* LaN (lanthanum mononitride) [Pmmn]: r²SCAN+rVV10 atomic volume 19 A^3/atom [experiment: LaN (Fm-3m): volume = 18.30 Å³/atom (diffraction)]